Calculated properties

With DFT (r2SCAN), we obtain for Ni2Mn2SbAs (space group I-42d) a magnetic moment of 1.34 Bohr magnetons per atom.
Calculations on Li4Si3O8 (space group P-4) with DFT (r2SCAN) yield a magnetic moment of 0.00 Bohr magnetons per atom.
Calculations on Al2Cs2TeSe3 (space group C2/c) with HSEsol yield a magnetic moment of 0.00 Bohr magnetons per atom.
With DFT (r2SCAN), we obtain for the vanadium tungsten carbide VWC2 (space group R3m) (remark: the magnetic order is undecided) a magnetic moment of 0.03 Bohr magnetons per atom.
Calculations on cesium tin fluoride (CsSnF3) (space group R3m) with DFT (r2SCAN) yield a magnetic moment of 0.00 Bohr magnetons per atom.
With DFT (r2SCAN), we obtain for the barium iron iridium oxide Ba2FeIrO6 (space group R-3m) a magnetic moment of 0.50 Bohr magnetons per atom.
Calculations on Ga4PbBi5 intermetallic (space group R3m) with DFT (r2SCAN) yield a magnetic moment of 0.00 Bohr magnetons per atom.
With DFT (r2SCAN), we obtain for the calcium yttrium rhodium oxide CaYRh2O6 (space group Amm2) a magnetic moment of 0.00 Bohr magnetons per atom.
With DFT (PBE), we obtain for silver vanadium phosphorus oxide (Ag2VO2(PO4)) (space group C2/m) a magnetic moment of 0.00 Bohr magnetons per atom.
With DFT (PBE), we obtain for Lu3O4F (space group R-3m) a magnetic moment of 0.00 Bohr magnetons per atom.
With r²SCAN+rVV10, we obtain for the cesium lithium fluoride CsLiF2 (space group I-42d) a magnetic moment of 0.00 Bohr magnetons per atom.
With r²SCAN+D4, we obtain for GeSiF8 (space group P-43m) a magnetic moment of 0.00 Bohr magnetons per atom.
With DFT (r2SCAN), we obtain for K2O7Cl (space group Pmn21) (remark: the magnetic order is undecided) a magnetic moment of 0.10 Bohr magnetons per atom.
Calculations on carbon tetrachloride (CCl4) (space group I-42m) with r²SCAN+rVV10 yield a magnetic moment of 0.00 Bohr magnetons per atom.
Calculations on the barium cerium selenide Ba3CeSe7 (space group Imm2) with r²SCAN+rVV10 yield a magnetic moment of 0.00 Bohr magnetons per atom.
Calculations on the potassium iron cobalt arsenide KFeCoAs2 (space group P21/m) with DFT (r2SCAN) yield a magnetic moment of 0.00 Bohr magnetons per atom.
Calculations on the yttrium bismuth arsenide Y2BiAs (space group R-3m) with DFT (r2SCAN) yield a magnetic moment of 0.00 Bohr magnetons per atom.
Calculations on VAgP2Se6 (space group P1) with r²SCAN+rVV10 yield a magnetic moment of 0.20 Bohr magnetons per atom. Experiment gives VAgP2Se6 (C2) a saturation moment per atom of 0.15 μB (isothermal magnetization).
With HSEsol, we obtain for Cu2CaTeBr2 (space group P-3m1) a magnetic moment of 0.00 Bohr magnetons per atom.
With hybrid DFT (HSE06), we obtain for strontium carbonate (SrCO3) (space group P21/m) a magnetic moment of 0.00 Bohr magnetons per atom.
Calculations on the lithium manganese tin selenide Li2MnSnSe4 (space group Pmn21) with DFT (r2SCAN) yield a magnetic moment of 0.00 Bohr magnetons per atom.
With DFT (PBE), we obtain for ZrP2S6 (space group P42/m) a magnetic moment of 0.00 Bohr magnetons per atom.
Calculations on ClO2BF4 (space group Cc) with r²SCAN+rVV10 yield a magnetic moment of 0.00 Bohr magnetons per atom.
With DFT (r2SCAN), we obtain for Sr3O2I2 (space group Pnma) a magnetic moment of 0.00 Bohr magnetons per atom.